crystal	space group	theory	result	expt.
tetragonal NaTlIn2Se4	I422	r2SCAN, of the electrons alone, at long wavelengths	birefringence 0.209; real part of the refractive index 2.724	-
monoclinic PdSeO3	C2/m	r2SCAN, of the electrons alone	birefringence 0.483; real part of the refractive index 2.244	-
LiZnI5	Cm	r2SCAN, of the electrons alone, at long wavelengths	birefringence 0.624	-
hexagonal KSb4O6Br	P6/mmm	r2SCAN, of the electrons alone, at long wavelengths	birefringence 0.334; real part of the refractive index 1.939	-
MoSe2	P31m	r2SCAN, of the electrons alone, at long wavelengths	birefringence 1.848; real part of the refractive index 4.259	MoSe2 (P63/mmc): refractive index 4.22; MoSe2 (layered, uniaxial, P63/mmc): size of the birefringence 1.44 (at 1550 nm, optically negative, spectroscopic ellipsometry)
orthorhombic TlPSe2S	Cmmm	r2SCAN, of the electrons alone	birefringence 0.405; real part of the refractive index 2.553	-
monoclinic K2TiS3	C2/c	r2SCAN, of the electrons alone, at long wavelengths	birefringence 0.662; real part of the refractive index 2.199	-
tetragonal Hg2GeSe4	I-4	r2SCAN, of the electrons alone, at long wavelengths	birefringence 0.113; real part of the refractive index 3.071	-